First-principles data

Within r2SCAN, Zr3Ga3Al2 (Pmmm) is found to have a density of 6.144 g/cm^3, a mean NN distance of 2.843 angstrom, a lattice parameter a of 4.024 angstrom, a cell length b of 4.203 angstrom, a unit-cell edge length c of 8.578 angstrom and an avg. NN distance at the Zr site (12 neighbors) of 2.968 angstrom.
Pd₃Si₄ (C2/m) was studied in r2SCAN, where its density equals 6.495 g/cm^3, its mean NN distance equals 2.438 angstrom, its lattice parameter a equals 11.95 angstrom, its cell length b equals 3.671 angstrom, its unit-cell edge length c equals 5.053 angstrom and its angle between the a and c axes of the conventional cell equals 95.56 deg.
Cu₆SbVTe₈ (P4̄m2) was studied in r2SCAN, where its density equals 6.439 g/cm^3, its mean NN distance equals 2.614 angstrom, its lattice parameter a equals 8.316 angstrom, its unit-cell edge length c equals 5.872 angstrom and its avg. NN distance at the Sb site (10 neighbors) equals 2.908 angstrom.
CsCl-type PuS was studied in PBEsol, where its density equals 11.94 g/cm^3, its mean NN distance equals 2.922 angstrom, its lattice parameter a equals 3.374 angstrom and its avg. NN distance at the S site (8 neighbors) equals 2.922 angstrom. As measured, PuS (Fm-3m) has a density of 10.6 g/cm³ (100% theoretical density).
Within r2SCAN, Ba2Mg2PBiO (Cm) is found to have a density of 5.268 g/cm^3, a mean NN distance of 2.502 angstrom, a lattice parameter a of 12.49 angstrom, a cell length b of 4.413 angstrom, a unit-cell edge length c of 7.815 angstrom and an angle between the a and c axes of the conventional cell of 122.0 deg.
Within PBEsol, EuS₂ (P2₁/c) is found to have a density of 5.862 g/cm^3, a mean NN distance of 2.556 angstrom, a lattice parameter a of 8.076 angstrom, a cell length b of 3.923 angstrom, a unit-cell edge length c of 7.729 angstrom and an angle between the a and c axes of the conventional cell of 90.21 deg. In experiments on it, a = 7.944 Å (single crystal, 293 K, single-crystal X-ray diffraction, on the paper's own axes).
Cu4UO5 (I4/m) was studied in r2SCAN, where its density equals 8.034 g/cm^3, its mean NN distance equals 1.964 angstrom, its lattice parameter a equals 6.932 angstrom, its unit-cell edge length c equals 4.923 angstrom and its avg. NN distance at the Cu site (6 neighbors) equals 2.315 angstrom.
BiBr2I (P63/mmc) was studied in r2SCAN, where its density equals 5.937 g/cm^3, its mean NN distance equals 3.150 angstrom, its lattice parameter a equals 3.800 angstrom, its unit-cell edge length c equals 22.18 angstrom and its avg. NN distance at the Bi site (6 neighbors) equals 3.066 angstrom.
Within r²SCAN+D3(BJ), Mg₃Bi₂S₂Cl₈ (C2/m) is found to have a density of 3.828 g/cm^3, a mean NN distance of 2.578 angstrom, a lattice parameter a of 12.51 angstrom, a cell length b of 7.518 angstrom, a unit-cell edge length c of 8.811 angstrom and an angle between the a and c axes of the conventional cell of 118.6 deg.
MoAu2 (Immm) was studied in r2SCAN, where its density equals 16.36 g/cm^3, its mean NN distance equals 2.783 angstrom, its lattice parameter a equals 2.793 angstrom, its cell length b equals 4.178 angstrom, its unit-cell edge length c equals 8.521 angstrom and its avg. NN distance at the Au site (12 neighbors) equals 2.866 angstrom.
Within r2SCAN, ordered In₀.₆₂₅Ga₀.₂₅Sc₀.₁₂₅N (P3m1) is found to have a density of 6.253 g/cm^3, a mean NN distance of 2.068 angstrom, a lattice parameter a of 3.455 angstrom, a unit-cell edge length c of 22.36 angstrom and an avg. NN distance at the Sc site (4 neighbors) of 2.095 angstrom.
ordered TiSi₁.₂₅Ge₀.₇₅ (Cm) was studied in r2SCAN, where its density equals 5.109 g/cm^3, its mean NN distance equals 2.531 angstrom, its lattice parameter a equals 7.141 angstrom, its cell length b equals 7.195 angstrom, its unit-cell edge length c equals 7.182 angstrom and its angle between the a and c axes of the conventional cell equals 104.4 deg.
CuHg2AlSe4 (I-42m) was studied in r2SCAN, where its density equals 6.611 g/cm^3, its mean NN distance equals 2.483 angstrom, its lattice parameter a equals 5.832 angstrom, its unit-cell edge length c equals 11.93 angstrom and its avg. NN distance at the Cu site (4 neighbors) equals 2.438 angstrom.
Bi₂S₂Te (Immm) was studied in HSE06, where its density equals 6.240 g/cm^3, its mean NN distance equals 2.861 angstrom, its lattice parameter a equals 4.234 angstrom, its cell length b equals 5.502 angstrom, its unit-cell edge length c equals 13.93 angstrom and its avg. NN distance at the Bi site (6 neighbors) equals 2.907 angstrom.
Within r2SCAN, Li₂CuPS₄ (I4̄2m) is found to have a density of 2.691 g/cm^3, a mean NN distance of 2.174 angstrom, a lattice parameter a of 5.172 angstrom, a unit-cell edge length c of 10.92 angstrom and an avg. NN distance at the P site (4 neighbors) of 2.059 angstrom.
Ga6AlN6Sb (R3m) was studied in r2SCAN, where its density equals 5.686 g/cm^3, its mean NN distance equals 1.991 angstrom, its lattice parameter a equals 3.166 angstrom, its unit-cell edge length c equals 65.74 angstrom and its avg. NN distance at the N site (4 neighbors) equals 1.943 angstrom.